Formula & Symmetry & System & Functional & Volume [Å³/atom] & expt. \\
\hline
AlGa₄PAs₄ & R3m, no. 160 & -0.75% biaxial strain in the (0001) plane & GFN1-xTB (tight binding) & 23.0 & - \\
Au₄CaSb₂ & R3̄m, no. 166 & - & GGA-PBEsol & 21.5 & - \\
Ca₂MgF₆ & P3̄1m, no. 162 & -3% uniaxial strain along [0001] & r²SCAN & 13.2 & - \\
Bi₂Mg₂LiK & P4mm, no. 99 & - & GGA-PBEsol & 30.9 & - \\
AlPd & P2₁3, no. 198 & +2% biaxial strain in the (001) plane & PET-MAD-S 1.6 (machine-learned potential) & 14.8 & - \\
Cu₄Sb & I4/m, no. 87 & - & GGA-PBEsol & 13.5 & - \\
NaRbS & P6̄m2, no. 187 & - & r²SCAN & 29.8 & NaRbS (P4/nmm): volume = 27.78 Å³/atom (diffraction) \\
Sn₂Cu₂ZrY & P6̄m2, no. 187 & - & GGA-PBEsol & 19.7 & - \\